Q: What does revPBE0 give for Y2CN2O2 [P63/mmc]?
A: The calculated E_g^dir is 6.125 eV.

Task: estimate the LDA result for Ta3Nb3Cd3Ag [Amm2] (remark: doubtful: it includes the strain energy of another functional's geometry).
Answer: formation energy per atom 0.1 eV/atom

Q: What does LDA give for ZrNb3Al2C2 [P3m1]?
A: The DOS near E_F (about ±0.2 eV) is 0.399 states/eV per atom.

Q: What does r²SCAN+rVV10 give for fcc palladium?
A: The average volume per atom is 15 Å³ per atom.
Measurements on Pd (Fm-3m) find a volume of 14.75 Å³/atom (diffraction).

Task: estimate the RPA@r²SCAN result for ZnGaN2 [P-4m2] (remark: doubtful: the cell and its end members may not have kept one structure).
Answer: ΔH_mix relative to ZnN (F-43m) and GaN (F-43m) 19.81 meV/atom

Task: estimate the HSE06 result for Ir2MnGa [P4/mmm] (on the lattice of Ir2ZnGa).
Answer: lowest zone-center optical phonon frequency (negative if imaginary) 118.5 cm^-1

Task: estimate the r2SCAN result for La2IrGaSb [P4/mmm].
Answer: DOS near E_F (about ±0.2 eV) 0.461 states/eV per atom

Task: estimate the HISS result for Zr2BiSb [R3m] (-0.75% uniaxial deformation along [0001]).
Answer: average volume per atom 25 Å³ per atom